Computed values

formula & space group & case & functional & result & experiment \\
\hline
CuAlTe2 & No. 122 & - & HSE06 & theoretical smallest direct gap 2.228 eV & band gap = 2.18 eV (single crystal, 80 K, absorption edge from transmission and reflection) \\
NbTa7 & No. 123 & - & PET-OMat-S (machine-learned potential) & K_0 185 GPa & - \\
Ti6ZnTe2 & No. 189 & - & HSE06 & average volume per atom 18 Å^3/atom & - \\
AlAs & - & ε_biax = -1% in the (111) plane & PBEsol & average volume per atom 23 Å^3/atom & unstrained AlAs (F-43m): volume = 22.67 Å³/atom (diffraction) \\